Within PET-MAD-S 1.6 (machine-learned potential), ordered Ge0.5Si0.5O2 [P21] (-0.75% biaxial strain in the (001) plane) is found to have a ΔE vs. the undeformed cell of 0.249 meV per atom and an avg. in-plane stress (+ = tension) of -0.386 GPa.
AsBaIn [P3m1] was studied in DFT (PBEsol), where its mass per unit volume equals 5.668 g/cm³, its mean nearest-neighbour (NN) spacing equals 2.964 Å, its unit-cell edge length a equals 4.462 Å, its c-axis length equals 5.558 Å and its mean Ba-site bond distance (CN = 6) equals 3.386 Å.
A two-dimensional crystal of calcium chloride (CaCl2) (+3% uniaxial strain in its plane, at right angles to a shortest lattice vector, other dimensions held) was studied in DFT (PBEsol) (remark: doubtful), where its me* equals 0.99 m₀.
Within DFT (PBEsol), F5In4Li [R-3m] is found to have a cell volume per atom of 15.1 Å³ per atom.
Experiment gives GaSb (F-43m) a bulk modulus of 57.8 GPa (zincblende). zinc blende gallium antimonide was studied in DFT-LDA, where its bulk modulus K equals 55 GPa.
B2 AgSc [Pm-3m] was studied in DFT (PBEsol), where its computed band gap Eg equals 0.00 eV.
AlN3ScY [I4mm] was studied in DFT-LDA, where its me* equals 0.20 m₀.
Within DFT (PBE), MgNb2O6 [P-421m] (+0.75% uniaxial strain along [110]) is found to have a ΔE vs. the undeformed cell of 0.582 meV per atom and a uniaxial stress (+ tensile, − compressive) of 2.412 GPa.
Within DFT (PBEsol), ordered W0.5Mo0.5B2 [P-3m1] (P-3m1 order with 0% unlike pairs) is found to have a mass per unit volume of 9.879 g/cm³, a mean nearest-neighbour (NN) spacing of 1.932 Å, a unit-cell edge length a of 3.001 Å and a c-axis length of 27.84 Å.
Within HSE06@PBE, Mg2ZnO3 [P-6m2] (+0.5% biaxial strain in the (0001) plane) is found to have a computed Eg^dir of 4.266 eV.
Within DFT (PBEsol), CdMnTe2 [Cm] (+1.5% shear strain between [100] and [010]) is found to have a largest local spin magnetic moment μ_spin of 4.116 μ_B, a ΔE vs. the undeformed cell of 0.290 meV per atom and a shear stress τ of 0.196 GPa.
Within PET-OMAD-S (machine-learned potential), Cd4KP3 [R-3m] (-1.5% biaxial strain in the (0001) plane) is found to have a lowest q = 0 optical phonon frequency ν_opt (minus sign if imaginary) of 40.14 cm^-1.
When LiBeSb (P63mc) is measured, the volume is 16.78 Å³/atom (diffraction). LiBeSb [P63/mmc] was studied in PET-MAD-S 1.6 (machine-learned potential), where its cell volume per atom equals 19.7 Å³ per atom.
Within r2SCAN meta-GGA, Hf3TaTi2N6 [C2/m] (-1.5% biaxial strain in the (001) plane) is found to have a cell volume per atom of 10.6 Å³ per atom.
Within LDA+SOC, PbZn [P-6m2] (on the lattice of CdPb) is found to have a density of states within about 0.2 eV of the Fermi energy of 0.457 states/eV per atom.
TeSe3 [P4/mmm] (+0.8% uniaxial strain along [001]) was studied in PET-OMAD-S (machine-learned potential), where its lowest q = 0 optical phonon frequency ν_opt (minus sign if imaginary) equals 62.64 cm^-1.
Within MACE-MPA-0 (machine-learned potential), Al2BN4Sc [P3m1] is found to have a cell volume per atom of 10.4 Å³ per atom.
Within SCAN, ThCr2Si2-type As2BaPd2 [I4/mmm] (+3.6% biaxial strain in the (001) plane) is found to have a density of states within about 0.2 eV of the Fermi energy of 0.420 states/eV per atom.
ordered TiS1.75Se0.25 [P3m1] was studied in rev-vdW-DF2, where its density of states within about 0.4 eV of the Fermi energy equals 0.309 states/eV per atom.
Within DFT (PBE), Ba2LaO6Ta [C2/m] is found to have a formation enthalpy of -3.13 eV atom⁻¹.
MnSe4SrTi [Imma] (-3% biaxial strain in the (001) plane) was studied in DFT (PBEsol), where its longest Ti bond length in the first coordination shell equals 2.616 Å and its strain along the (001) plane normal equals 2.935 %.
Within PW91, CoMo [P-6m2] is found to have a magnetization M of 0.20 μB per atom.
A two-dimensional crystal of ordered MoS0.5Se1.5 (+1.5% uniaxial strain along a shortest lattice vector) was studied in DFT (PBEsol), where its ΔE vs. the undeformed cell equals 2.218 meV per atom and its 2D uniaxial stress σ (positive in tension) equals 1.662 N/m.
ordered In0.25Al0.75P0.5As0.5 [R3m] was studied in PBE+D3, where its me* equals 0.35 m₀.
Within DFT (PBE), CuNSr [P63/mmc] is found to have a bulk modulus K of 83 GPa.
Within DFT (PBE), a two-dimensional crystal of molybdenum disulfide (MoS2) (+3% uniaxial strain along a shortest lattice vector) is found to have a directionally averaged hole effective mass (harmonic mean) of 2.405 m₀, a ΔE vs. the undeformed cell of 8.910 meV per atom and a 2D uniaxial stress σ (positive in tension) of 3.260 N/m.
Within DFT (PBEsol), Ag3Cl4Li [C2/m] (-1.5% biaxial strain in the (001) plane) is found to have a computed band gap Eg of 1.21 eV.
RbBr2F [P4/mmm] was studied in DFT (PBE), where its me* equals 0.39 m₀.
Within r2SCAN meta-GGA, NbRe3 [Cmmm] is found to have a formation enthalpy of 0.05 eV atom⁻¹.
Within DFT (PBE), ordered Ga0.5Al0.5N [Cm] (-2.4% biaxial strain in the (100) plane) is found to have a cell volume per atom of 10.8 Å³ per atom.
Cu2O4SnZn [P4mm] (at 4 GPa) was studied in PBE+D3(BJ), where its density of states within about 0.2 eV of the Fermi energy equals 0.347 states/eV per atom.
Experiment gives HfC (Fm-3m) a shear modulus of 195 GPa (B1 NaCl, 298 K), a Young's modulus of 400 GPa (293 K), a C11 of 500 GPa, a C12 of 114 GPa (B1 NaCl, 298 K) and a C44 of 180 GPa. NaCl-type hafnium carbide was studied in DFT (PBE), where its density of states within about 0.2 eV of the Fermi energy equals 0.141 states/eV per atom, its VRH shear modulus G equals 184.1 GPa, its polycrystalline Young's modulus (Hill) equals 440.2 GPa, its stiffness matrix element C11 equals 516.0 GPa, its stiffness matrix element C12 equals 103.6 GPa and its stiffness matrix element C44 equals 170.7 GPa.